Simulation summary

## NiPtO2 (11-20) (R-3m, rhombohedral), film thickness 8.5 Å
N12 results
remark: not the ground state
calculated E_gap: 0.00 eV

## Ta4HfSi3 (100) (I4/mcm, tetragonal), film thickness 10.0 Å
r²SCAN results
surface energy γ: 2.58 J m⁻²

## BiCoTlCl6 (P312, trigonal), S substitutional on Cl (S(Cl)), substituted fraction x = 1/18
GGA-PBEsol results
total spin moment ms of the cell: 8 μ_B
maximum atom-resolved spin moment: 2.482 μ_B

## matlockite-type BaFI (100), film thickness 13.8 Å
GGA-PBEsol results
surface energy γ: 0.36 J m⁻²

## Zn12CoMg (C2/m, monoclinic), neutral Zn vacancy (V(Zn)) (site 2 of 4), periodic cell with 28 atoms
r²SCAN results
avg. 1NN radial relaxation around the defect (+ outward, − inward): -0.092 angstrom
maximum host-atom displacement: 0.410 angstrom

## RhIrTi4 (101) (P4/mmm, tetragonal), film thickness 11.6 Å
SG4 results
remark: doubtful: it includes the strain energy of another functional's geometry
surface energy γ: 2.66 J m⁻²

## Pt2SnHfSe8 (P2/m, monoclinic), Fe substitutional on Pt (Fe(Pt)) (site 2 of 2), substituted fraction x = 1/4
DFT-LDA results
total spin moment ms of the cell: 1.926 μ_B
maximum atom-resolved spin moment: 1.873 μ_B

## AgAu2RhSc4 (11-20) (R-3m, rhombohedral), film thickness 9.4 Å
HSE03 results
calculated E_gap: 0.00 eV

## CaLa2Si2 (P4/mbm), neutral La vacancy, 30-atom cell
r²SCAN results
avg. 1NN radial relaxation around the defect (+ outward, − inward): 0.097 angstrom
maximum host-atom displacement: 0.202 angstrom

## Al2CuIr2CrZr2 (P-4m2, tetragonal), Pt substitutional on Ir (Pt(Ir)) (site 2 of 2), substituted fraction x = 1/8
GGA-PBEsol results
substitution energy: -0.23 eV

## TaZr2Se6 (P-1, triclinic), Sb substitutional on Se (Sb(Se)) (next to 2 Ta and 1 Zr), substituted fraction x = 1/24
HSE06+D3(BJ) results
remark: doubtful: it includes the strain energy of another functional's geometry
substitution energy: 2.02 eV

## PtMoTi3 (001) (Cmcm, orthorhombic), film thickness 4.4 Å
GGA-PBEsol results
surface energy γ: 2.28 J m⁻²

## Zn2ZrMg (110) (Fm-3m, cubic), film thickness 6.9 Å
r²SCAN results
vacuum work function: 4.47 eV

## Pd10ZnAg (C2/m)
MACE-MPA-0 (machine-learned potential) results
shear sound speed (polycrystalline): 1.997 km s⁻¹
Debye temperature from elastic constants: 268.1 K

## AuSnSb (F-43m), neutral Cu interstitial, 24-atom cell
HSE12s results
D(E) averaged from about 0.4 eV below to about 0.4 eV above EF: 0.299 states/eV per atom

## lithium chloride (P63/mmc, hexagonal)
GGA-PBEsol results
lattice parameter a: 3.537 angstrom
cell length c: 5.971 angstrom

## Sn3VS4Se4 (P2/m, monoclinic), Bi substitutional on S (Bi(S)) (next to 3 Sn), substituted fraction x = 1/8
PBEsol+DMFT results
max. long-lived d moment (PM state): 1.907 μ_B
largest instantaneous d-electron local moment: 2.404 μ_B

## Zn2CoMn (100) (I4/mmm, tetragonal), film thickness 5.5 Å
GGA-PBEsol results
D(E) averaged from about 0.2 eV below to about 0.2 eV above EF: 0.589 states/eV per atom
spin polarisation of the electronic states near the Fermi level: -27.15 %
maximum atom-resolved spin moment: 3.530 μ_B

## Al2GdSi2 (P-3m1, trigonal), neutral Al vacancy (V(Al)), 30 atoms per supercell, pure elements as reference
GGA-PBEsol results
ΔEf: 1.21 eV

## Y8Al (I4/mmm), (110) surface, 14.8 Å film
PET-OMAD-S (machine-learned potential) results
surface energy γ: 0.88 J m⁻²

## Ni2Se3S, ultrathin sheet
r²SCAN results
ionization potential (IP): 5.29 eV

## KAgC2 (P4/mmm)
WC results
calculated E_gap: 2.45 eV

## AgBa4Ge (C2/c, monoclinic)
MGGAC results
D(E) averaged from about 0.4 eV below to about 0.4 eV above EF: 0.830 states/eV per atom

## AgAuMgBa (R3m, rhombohedral)
r²SCAN results
volume per atom: 27.7 Å3/atom

## Rb2LiCrBr6 (P-3m1)
PBEsol+SOC results
net spin moment: 0.30 μ_B/atom

## GeSi15 (Pmm2), neutral Si vacancy (site 7 of 11), 32-atom cell
GFN1-xTB (tight binding) results
calculated electronic gap between occupied and empty levels: 0.000 eV

## CoCdOS, (100) slab, slab thickness of about 11 Å, indexed in the ordered cell, Cd atoms nearest the surface replaced with Ca
r²SCAN results
remark: doubtful: the cells may differ in a second way, such as a distortion that only some of them made, so their differences needn't come from the stated change
vacuum work function: 4.35 eV

## Ag2Au6Ge (110) (Cmmm, orthorhombic), film thickness 13.8 Å
TM results
D(E) averaged from about 0.2 eV below to about 0.2 eV above EF: 0.365 states/eV per atom

## CuP2BiSe6 (R-3), sheet, 1 layer
vdW-DF-cx results
calculated E_gap: 1.57 eV
measured: bulk CuP2BiSe6 (P-31c): band gap = 1.2 eV (powder, 295 K, diffuse reflectance)

## MoNi4 (I4/m), (101) surface, 8.9 Å film
HISS+SOC results
D(E) averaged from about 0.2 eV below to about 0.2 eV above EF: 0.526 states/eV per atom

## Pd5Ti3 (Ibam, orthorhombic)
r²SCAN results
lattice parameter a: 5.410 angstrom
b-axis length: 10.90 angstrom
cell length c: 8.269 angstrom

## Ag2MgSiS4 (I-42m, tetragonal), neutral Ag on the Mg site (Ag(Mg)), periodic cell with 32 atoms
HSE results
calculated widest gap in the density of states around EF: 2.340 eV
calculated electronic gap between occupied and empty levels: 0.000 eV